Computed values

According to GFN1-xTB (tight binding), TiMo₂SnS₈ (space group C2/m, #12) (+1.5% uniaxial strain along [100]) (remark: doubtful: it relaxed to a cell whose proportions differ from the given one's by over 8%) has a volume of 19.6 A^3/atom.
At the MACE-MPA-0 (machine-learned potential) level, RuMoSi4 (space group Cmme) shows a volume of 13.1 A^3/atom.
According to PET-MAD-S 1.6 (machine-learned potential), marcasite-type nickel diantimonide (-1.6% biaxial strain in the (010) plane) has a volume of 20.7 A^3/atom. In the lab, unstrained NiSb2 (Pnnm) shows a volume of 19.00 Å³/atom (diffraction).
At the PET-OMat-S+D3(BJ) (machine-learned potential) level, zirconium(IV) molybdate (space group P3̄m1, #164) (-0.75% biaxial strain in the (0001) plane) shows a volume of 16.6 A^3/atom. Experiment gives unstrained ZrMo2O8 (C2/c) a volume of 13.00 Å³/atom (diffraction).
According to PBEsol, MgZnTe2 (space group R-3m) has a volume of 24.3 A^3/atom.
According to CHGNet 0.3.0 (machine-learned potential), thortveitite-type Mg2As2O7 (space group C2/m) has a volume of 12.3 A^3/atom. Experimentally, it has a volume of 11.77 Å³/atom (diffraction).
At the r2SCAN level, SnPbS₂ (space group P4/mmm, #123) shows a volume of 25.6 A^3/atom.
At the AM05 level, zinc blende indium monoarsenide (space group F4̄3m, #216) shows a volume of 28.9 A^3/atom. In experiments on InAs (F-43m), the volume is 27.79 Å³/atom (diffraction).
According to LDA, h-BN-type magnesium monoxide has a volume of 10.7 A^3/atom. Experiment gives MgO (Fm-3m) a volume of 9.34 Å³/atom (diffraction).
At the PBE+D3(BJ) level, W3SnSe5Te3 (space group Pm) (-4.5% uniaxial strain along [010]) shows a volume of 22.5 A^3/atom.
At the PBE level, cubic tungstia (-1% biaxial strain in the (001) plane) shows a volume of 13.8 A^3/atom. Experiment gives unstrained WO3 (P21/c) a volume of 13.24 Å³/atom (diffraction).
According to PBEsol, GeSi₁₁ (space group Pmm2, #25) (+2% uniaxial strain along [010]) has a volume of 20.6 A^3/atom.
At the SevenNet-0 (machine-learned potential) level, dinickel silicide (space group I4/mmm, #139) (remark: doubtful) shows a volume of 12.4 A^3/atom. Experiment gives Ni2Si (P63/mmc) a volume of 10.22 Å³/atom (diffraction).
At the GFN1-xTB (tight binding) level, ordered AlP₀.₂₅As₀.₇₅ (space group Cm, #8) (Cm order with 46% unlike pairs) shows a volume of 21.5 A^3/atom.
According to GFN1-xTB (tight binding), ordered Ge₀.₇₅Si₀.₂₅ (space group P3m1, #156) has a volume of 23.7 A^3/atom.
At the PBEsol level, Hf₂CN (space group R3̄m, #166) (+0.5% biaxial strain in the (0001) plane) shows a volume of 11.9 A^3/atom.
According to PET-OMAD-S (machine-learned potential), ordered Ge₀.₅Si₀.₅O₂ (space group C222₁, #20) has a volume of 14.6 A^3/atom.
According to PBEsol, TmZrSb (space group I4/mmm, #139) has a volume of 24.8 A^3/atom.
According to SevenNet-0 (machine-learned potential), yttrium monoaluminate (space group R3̄c, #167) has a volume of 10.4 A^3/atom. Measurements on YAlO3 (P63/mmc) find a volume of 12.34 Å³/atom (diffraction).
According to PET-OMAD-S+D3(BJ) (machine-learned potential), indium(II) telluride (space group P6₃/mmc, #194) has a volume of 32.9 A^3/atom. In experiments on InTe (Fm-3m), the volume is 29.22 Å³/atom (diffraction).
At the PET-OMAD-S (machine-learned potential) level, La₂RuAlO₆ (space group P4/mmm, #123) (at 8 GPa) shows a volume of 11.1 A^3/atom.
At the Tersoff (force field) level, ordered Ge₀.₁₂₅Si₀.₈₇₅ (space group R3, #146) (-0.5% biaxial strain in the (0001) plane) shows a volume of 18.5 A^3/atom.
At the rigid-ion Morse (force field) level, ordered Mg₀.₅Zn₀.₅O (space group Cm, #8) (-2% biaxial strain in the (001) plane) shows a volume of 11.7 A^3/atom.
According to PBE, CuGeO₂ (space group P4/nmm, #129) (at 7.5 GPa) has a volume of 13.4 A^3/atom.
At the PET-OMat-S (machine-learned potential) level, magnesium gallium sulfide (space group Cccm, #66) shows a volume of 20.7 A^3/atom. Measurements on MgGa2S4 (C2/c) find a volume of 20.81 Å³/atom (diffraction).
At the GFN1-xTB (tight binding) level, Ga4SbAs3 (space group P-43m) shows a volume of 25.3 A^3/atom.
According to PBE, CaZn₂Sb₂ (space group P3̄m1, #164) (at 4 GPa) has a volume of 24.2 A^3/atom. As measured, CaZn2Sb2 (P-3m1) at ambient pressure has a volume of 25.50 Å³/atom (diffraction).
According to rev-vdW-DF2, γ-germanium(II) telluride (-1% biaxial strain in the (001) plane) has a volume of 26.5 A^3/atom. In the lab, unstrained GeTe (Fm-3m) shows a volume of 27.27 Å³/atom (diffraction).
According to PBEsol, In₆N₅P (space group P3m1, #156) has a volume of 16.9 A^3/atom.
According to LDA, TiMoCo₂ (space group Cmmm, #65) has a volume of 12.2 A^3/atom.
At the SevenNet-l3i5 (machine-learned potential) level, CdZn₂In₂O₆ (space group R3m, #160) (-1.6% biaxial strain in the (11-20) plane) shows a volume of 13.8 A^3/atom.
At the PBEsol level, ZrSnS₂Se₂ (space group C2, #5) (-1.5% uniaxial strain along [010]) (remark: doubtful: it relaxed to a cell whose proportions differ from the given one's by over 8%) shows a volume of 29.4 A^3/atom.